Computed values

TiSiO₄ in P3̄m1, No. 164 / DFT (r2SCAN) / calculated Eg^dir 3.726 eV
ordered HgSe₀.₇₅Te₀.₂₅ in P3m1, No. 156 / DFT (r2SCAN) / volume 31.2 Å3/atom
InBAlN3 in P21, -3.6% uniaxial strain along [010] / DFT (PBEsol) / volume 9.7 Å3/atom
ordered InAl₀.₅Ga₀.₅O₃ in R3, No. 146, at 3 GPa / GLLB-SC / calculated VBM–CBM gap 4.41 eV
CuCo₇ in P4/mmm, No. 123 / PET-OMat-S (machine-learned potential) / bulk modulus K 179 GPa
ScAg₂ in P6/mmm, No. 191, at 3 GPa / DFT (r2SCAN) / lowest zone-centre optic mode frequency (negative when imaginary) 42.37 cm⁻¹
W₅Nb in Cmmm, No. 65 / DFT (PBEsol) / density of states within about 0.2 eV of the Fermi energy 0.410 states/eV per atom
SrLaCuO₄ in Cmmm, No. 65, -0.8% biaxial strain in the (001) plane / LDA+U / density of states within about 0.4 eV of the Fermi energy 0.268 states/eV per atom
VNbAs₂Cl₂ in P2/m, No. 10, +2% biaxial strain in the (010) plane / DFT (r2SCAN) / maximum local spin moment 1.928 μ_B
BAlAsSb in R3m, No. 160 / DFT (PBEsol) / volume 20.6 Å3/atom
wurtzite AlN in P6₃mc, No. 186 / PW91 / volume 10.6 Å3/atom [measured: volume = 10.43 Å³/atom (diffraction)]
CoPd₂Ni in Cmmm, No. 65 / DFT (PBEsol) / magnetic moment 0.84 Bohr magnetons per atom
cubic perovskite LaAlO₃, at 9 GPa / DFT (LDA) / lattice parameter along the a axis 3.698 Å / mass per unit volume 7.021 g/cc / mean nearest-neighbour (NN) spacing 2.002 Å / minimum first-shell distance around La 2.615 Å / longest La–neighbour distance in the first coordination sphere 2.615 Å / dilatation ΔV/V -3.646 % [measured: LaAlO3 (cubic perovskite, Pm-3m) at ambient pressure: a = 3.791 Å; LaAlO3 (pseudocubic perovskite, R-3c) at ambient pressure: density = 6.51 g/cm³ (single crystal, 298 K)]
ordered PdSe₀.₅Te₀.₅ in P6̄m2, No. 187 / DFT (PBE) / volume 20.4 Å3/atom
δ-NbN / DFT (PBE) / enthalpy of formation -0.99 eV/atom [measured: NbN (phase not stated): formation enthalpy = -237.7 kJ/mol, or -1.232 eV/atom (298 K)]
VPtNi₂Si₄ in Pm, No. 6 / PET-OMat-S (machine-learned potential) / lowest zone-centre optic mode frequency (negative when imaginary) 72.88 cm⁻¹
Mn₃Co₂Ni in P4/mmm, No. 123, +1.6% biaxial strain in the (001) plane, other dimensions held / DFT (PBE) / density of states within about 0.2 eV of the Fermi energy 0.774 states/eV per atom / spin polarization near EF 63.43 % / maximum local spin moment 3.315 μ_B / strain energy per atom 7.163 meV per atom / avg. in-plane stress (+ = tension) 5.968 GPa
zinc blende HfC, +2.4% uniaxial strain along [111] / rev-vdW-DF2 (remark: without LO-TO splitting) / highest Γ-point phonon frequency 555 cm⁻¹
FeCo₂Pt in Pmm2, No. 25, +1.6% uniaxial strain along [010] / DFT (LDA) / magnetic moment 1.53 Bohr magnetons per atom
Ge-I / DFT (LDA) / volume 22.3 Å3/atom [measured: volume = 22.64 Å³/atom (298 K, diffraction)]
BaSnF₆ in R3̄, No. 148 / DFT (r2SCAN) / volume 14.5 Å3/atom
CSi₅ in P31m, No. 157 / DFT (PBE) / mass per unit volume 2.539 g/cc / mean nearest-neighbour (NN) spacing 2.106 Å / lattice parameter along the a axis 6.196 Å / unit-cell parameter c 5.996 Å / ⟨d⟩ from the C site to its 4 NNs 2.003 Å
ZrMoS₂ in Pmm2, No. 25 / DFT (PBE) (remark: without LO-TO splitting) / highest Γ-point phonon frequency 375 cm⁻¹
TaNbC2 in R-3m, at 6 GPa / DFT (PBE) / density of states within about 0.2 eV of the Fermi energy 0.327 states/eV per atom / ⟨vF⟩ 7.654 10⁵ m/s